| Crystal | Symmetry | Case | Method | Remark | Result | experiment |
|---|---|---|---|---|---|---|
| Nb9As2S10 | P-62m | - | B3LYP | - | D_calc 5.69 g/cm3 | - |
| Ag8C31N24S(1-11) surface | P1, No. 1 | - | r2SCAN+D4 | - | surface energy γ 0.27 J/m2 | - |
| Ni7O8(211) surface | Fm-3m, No. 225 | - | r2SCAN | - | ionization potential (IP) 5.12 eV | - |
| La2CdPdO6 | P21/c | - | HSE06 | - | calculated direct band gap 2.95 eV; calculated SOC-corrected band gap 2.91 eV | - |
| Cu2CdGe3S8 | P1 | (100) surface | r2SCAN | - | surface energy γ 0.40 J/m2 | - |
| TaPt5Zn | P4/mmm, No. 123 | - | PBEsol | - | bulk modulus B0 222 GPa | - |
| orthorhombic CaNbO3(012) surface | - | - | r2SCAN | perhaps lowered by a distortion | surface energy γ 1.29 J/m2 | - |
| LaSbSe4(001) surface | P21/m, No. 11 | - | r2SCAN+D4 | - | workfunction 5.17 eV | - |
| Na3Fe2Co10As36 | P-3 | - | r2SCAN | - | shear elastic modulus 92 GPa; modulus of elasticity in tension 220 GPa | - |
| Fe2AlB2 | P2/m, No. 10 | - | r2SCAN | - | minimum site-exchange energy of two unlike atoms 2.19 eV | - |
| Rb2PtGe2(010) surface | P-1, No. 2 | - | r2SCAN+rVV10 | - | workfunction 1.61 eV | - |
| CoAl3O6 | R-3, No. 148 | - | HSE06 | - | calculated direct band gap 4.85 eV | - |
| BaInAsTe | P21/c, No. 14 | - | r2SCAN+rVV10 | - | V/N 33.5 Å³ per atom | - |
| Sr3LaSbTe3 | P4/mmm, No. 123 | - | r2SCAN+rVV10 | - | shear elastic modulus 26 GPa; modulus of elasticity in tension 65 GPa | - |
| EuAg3MgIr3(SO4)8 | C2/m | - | HSEsol | - | V/N 12.5 Å³ per atom | - |
| zinc monoxide (ZnO) | - | - | r2SCAN | - | V/N 11.9 Å³ per atom | volume 11.80 Å³/atom (diffraction) |
| Li4Ag11Al(111) surface | I4/mmm, No. 139 | - | r2SCAN | - | surface energy γ 0.84 J/m2 | - |
| Li5Ta24Se49 | P3m1 | - | r2SCAN+rVV10 | - | D_calc 7.87 g/cm3; energy above the convex hull of competing phases 46 meV per atom; atomization energy per atom 5.33 eV per atom; DOS at EF 0.41 per eV per atom | - |
| Pt2In2O7 | Fd-3m | (110) surface | r2SCAN | - | ionization potential (IP) 6.17 eV | - |
| Ca4PbO5 | I4/m, No. 87 | - | DD-r2SCANH with spin-orbit coupling | - | calculated E_gap 3.42 eV | - |
| Si8C6O7 | P-31m | - | HSE06 | - | calculated direct band gap 3.50 eV | - |
| Sr2Bi2O7(110) surface | Imma, No. 74 | - | r2SCAN | may be polar | surface energy γ 1.06 J/m2 | - |
| Hf3SnN2 | P63/mmc | (0001) surface | PET-MAD, on structures that it relaxed and DFT didn't | on the Hf side of (0001), next to Hf | dissociation barrier of adsorbed H2O (MLIP, on MLIP-relaxed structures) 0.24 eV; transition-state energy for H2O dissociation (MLIP energies and geometries) -0.42 eV; E_ads(dissociated H2O, adjacent fragments, MLIP//MLIP) -3.67 eV | - |
| Ca3Mg2As2Te2 | R-3m, No. 166 | - | r2SCAN+rVV10 | - | V/N 26.9 Å³ per atom | - |
| NaBa2IO6 | Fm-3m, No. 225 | - | r2SCAN+rVV10 | - | net magnetic moment μ 0.00 Bohr magnetons per atom | - |
| KHf4Cu2Si4P2Se2F | I4/mmm, No. 139 | - | r2SCAN+rVV10 | - | V/N 17.7 Å³ per atom | - |
| beta-VTeO4 | P21/c, No. 14 | - | r2SCAN | - | enthalpy of formation -1.86 eV per atom | - |
| AgAl3AsPS2 | Pmc21 | carriers: holes | HSE06 with spin-orbit coupling where it matters, at 300 K | - | hole density-of-states effective mass (HSE06) 1.08 m_0 | - |
| Bi4AuTe3 | R-3m | - | r2SCAN+rVV10 | - | D_calc 9.21 g/cm3; energy above the convex hull of competing phases 19 meV per atom; atomization energy per atom 2.85 eV per atom; DOS at EF 0.29 per eV per atom | - |
| Zr32N43 | P-1, No. 2 | - | r2SCAN | - | V/N 13.7 Å³ per atom | - |
| Nb3Al2C(221) surface | P4132, No. 213 | - | r2SCAN+rVV10 | - | surface energy γ 2.68 J/m2 | - |
| Y2Zr4C5ClF | R3m | - | r2SCAN+rVV10 | - | net magnetic moment μ 0.00 Bohr magnetons per atom | - |